When unstrained Li2O (Fm-3m) is measured, the volume is 8.19 Å³/atom (diffraction). When Li2O (Fm-3m) (uniaxial [001] strain of +4.5%) is calculated with GGA-PBEsol, the atomic volume is 8.3 Å^3/atom.

When CdAg2SiSe3Te (Cm) ((100)-plane biaxial strain: +1.5%) is calculated with PET-OMAD-S (machine-learned potential), the atomic volume is 26.7 Å^3/atom.

In the lab, unstrained PdTe (P63/mmc) shows a volume of 21.17 Å³/atom (diffraction). We ran rev-vdW-DF2 on hexagonal PdTe ((0001)-plane biaxial strain: -0.5%) and found that its atomic volume is 22.3 Å^3/atom.

We ran r2SCAN-L on In2Ag2TeSe3 (C2) and found that its atomic volume is 29.9 Å^3/atom.